RuHfPb₂O₆ (I4/m)
functional: MACE-MPA-0 (machine-learned potential)
formation energy: -1.92 eV/atom

cubic ScZrZn$_2$ intermetallic (Fm$\bar{3}$m, #225)
functional: PET-MAD-S 1.6 (machine-learned potential)
formation energy: -0.34 eV/atom

BiSF (P3m1)
functional: r²SCAN+D3(BJ)
formation energy: -1.39 eV/atom

RbIO2F2 (Pca21)
functional: r²SCAN+rVV10
formation energy: -1.67 eV/atom
measured: formation enthalpy -875.3 kJ/mol (298 K, solution calorimetry)

As2Se3 (C2/m)
functional: rev-vdW-DF2
formation energy: -0.13 eV/atom
measured: As2Se3 (P21/c): formation enthalpy -85.9 kJ/mol, or -0.178 eV per atom (at 298 K, by fluorine combustion calorimetry)

Li4IrO5 (I4/m)
functional: SevenNet-0 (machine-learned potential)
remark: doubtful: it relaxed to a cell whose proportions differ from the given one's by over 8%
formation energy: -1.50 eV/atom

monoclinic GaAl$_3$N$_2$P$_2$ (Cm, #8)
functional: MS-PBEl
remark: doubtful: it includes the strain energy of another functional's geometry
formation energy: -0.58 eV/atom

hexagonal CaAu$_3$Zn$_3$ intermetallic (P6$_3$/m, #176)
functional: r2SCAN
formation energy: -0.39 eV/atom

trigonal SrCaAu$_2$Ga$_2$ intermetallic (P$\bar{3}$m1, #164)
functional: HSE06
remark: doubtful: it includes the strain energy of another functional's geometry
formation energy: -0.66 eV/atom

tetragonal Co$_6$LiZnGa$_4$ intermetallic (I4/mmm, #139)
functional: r2SCAN
formation energy: -0.05 eV/atom

monoclinic Fe$_5$MnCoNi$_5$ intermetallic (Cm, #8)
functional: r2SCAN
formation energy: -0.05 eV/atom

rhombohedral lithium strontium arsenide (Li$_4$SrAs$_2$) (R$\bar{3}$m, #166)
functional: mBEEF
remark: doubtful: it includes the strain energy of another functional's geometry
formation energy: -0.99 eV/atom